DFT results

When Sc$_{\mathrm{Nb}}^{0}$ in Sc$_{2}$NbZn (P4/mmm, #123) (32 atoms per supercell, pure elements as reference) is calculated with hybrid DFT (HSE06) (remark: doubtful: it includes the strain energy of another functional's geometry), the formation enthalpy is -0.24 eV.
When Ca$_{2}$NH (Fd-3m, #227) is calculated with DFT (r2SCAN), the V/N is 16.0 Å^3/atom. As measured, it has a volume of 16.28 Å³/atom (293 K, diffraction).
We ran BLYP on V$_{\mathrm{O}}^{0}$ in AuCoO$_{2}$ (R-3m, #166) (28 atoms per supercell, pure elements as reference) (remark: doubtful: it includes the strain energy of another functional's geometry) and found that its formation enthalpy is 2.36 eV.
When a (10-10) slab of Mg$_{3}$Y$_{2}$Cu (P6$_{3}$/mmc, #194) (15.2 Å thin film) is calculated with DFT (r2SCAN), the ⟨d$_{NN}$⟩ is 2.984 Å, the film thickness measured between the outermost atomic centers is 13.75 Å and the minimum distance between any two atoms is 2.739 Å.
When Rb$_{2}$GeClI$_{3}$ (Immm, #71) is calculated with PET-MAD-S 1.6 (machine-learned potential), the formation energy is -1.37 eV/atom.
We ran DFT (r2SCAN) on V$_{\mathrm{O}}^{0}$ (site 2 of 8) in Cd$_{3}$Ga$_{2}$HfO$_{8}$ (Cm, #8) (28 atoms per supercell, pure elements as reference) and found that its formation enthalpy is 5.30 eV.
We ran LAK on a neutral Hf vacancy in HfZr3N (Pm-3m) (40-atom cell) and found that its density of states within about 0.4 eV of the Fermi energy is 0.765 states/eV per atom.
When Si$_{\mathrm{As}}$ (5-fold site) in La$_{2}$Pd$_{4}$GeAs$_{3}$ (C222, #21) (1/9 substitution) is calculated with hybrid DFT (HSE06), the substitutional energy is 0.18 eV.
We ran DFT (PBEsol) on Cr$_{\mathrm{i}}^{0}$ in CuInCrS$_{4}$ (Imma, #74) (supercell of 28 atoms) and found that its largest displacement of a host atom is 0.321 Å.
We ran DFT-LDA on a (110) slab of Co$_{3}$Al$_{2}$Si (P4/mmm, #123) (7.9 Å thin film) and found that its density of states within about 0.2 eV of the Fermi energy is 0.478 states/eV per atom, its DOS spin polarization near E$_{F}$ is 3.54 % and its largest local spin magnetic moment μ$_{spin}$ is 0.145 μ_B.
We ran rVV10 on a neutral Se vacancy in CoSe (P-3m1) (36-atom cell) and found that its density of states within about 0.4 eV of the Fermi energy is 1.064 states/eV per atom, its DOS spin polarization near E$_{F}$ is -3.31 %, its net spin magnetisation per cell is 2.44 μ_B and its largest local spin magnetic moment μ$_{spin}$ is 1.663 μ_B.
We ran hybrid DFT (HSE06) on As$_{\mathrm{Ge}}$ (site 1 of 3) in Sn$_{3}$Ge$_{3}$Si$_{10}$ (Cm, #8) (1/6 substitution) and found that its calculated largest E$_{g}$ near the Fermi energy is 0.548 eV and its calculated energy separation between the highest filled and lowest empty states is 0.000 eV.
We ran DFT (PBEsol) on the (101) surface of Rb2ZrCl4Br2 (I4/m) (6.0 Å film) and found that its conduction band minimum below the vacuum level is 3.43 eV.
When In5GaSe3S3 (Cm) is calculated with optPBE-vdW, the m$_{e}$* is 0.14 mₑ.
When a (010) slab of Ti$_{2}$WCu$_{4}$Al (P2$_{1}$/m, #11) (5.0 Å thin film) is calculated with DFT (r2SCAN), the work function Φ is 3.78 eV.
We ran hybrid DFT (HSE06) on Mg$_{2}$Pt$_{2}$ZnIn (P-4m2, #115) (remark: doubtful) and found that its density of states within about 0.4 eV of the Fermi energy is 0.361 states/eV per atom and its excess enthalpy over a mechanical mixture of F-43m MgPtIn and F-43m MgPtZn is 21.93 meV per atom.
When SrTiIr (P4/nmm, #129) is calculated with DFT-LDA, the density of states within about 0.2 eV of the Fermi energy is 1.095 states/eV per atom.
We ran BEEF-vdW on V$_{\mathrm{Si}}^{0}$ (site 2 of 5) in SnSi$_{11}$ (P31m, #157) (supercell of 36 atoms) (remark: doubtful) and found that its net spin magnetisation per cell is 0.247 μ_B and its largest local spin magnetic moment μ$_{spin}$ is 0.028 μ_B.
When Ba$_{\mathrm{La}}$ in SrLa$_{2}$O$_{4}$ (Fd-3m, #227) (1/8 substitution) is calculated with SevenNet-l3i5 (machine-learned potential), the substitutional energy is 3.67 eV.
When K$_{3}$Ba$_{6}$BiSb$_{2}$O$_{3}$ (C2/m, #12) is calculated with hybrid DFT (HSE06), the Bi–neighbour distance averaged over the 12 closest atoms is 3.802 Å and the Sb–neighbour distance averaged over the 12 closest atoms is 3.792 Å.
When Y substituting for Sc in LaScAl2 (Fm-3m) (1 in 8) is calculated with DFT (r2SCAN), the substitutional energy is -0.06 eV.
When a (11-20) slab of CoRhF$_{6}$ (R-3, #148) (5.0 Å thin film) is calculated with DFT (PBEsol), the surface energy σ is 0.83 J/m^2.
We ran hybrid DFT (HSE06) on a (10-10) slab of Ti$_{6}$PtTe$_{2}$ (P-62m, #189) (18.7 Å thin film) (remark: doubtful: it includes the strain energy of another functional's geometry) and found that its surface energy σ is 1.44 J/m^2.
When Au6Sn2Bi (C2/c) is calculated with hybrid DFT (HSE06), the density of states within about 0.4 eV of the Fermi energy is 0.311 states/eV per atom.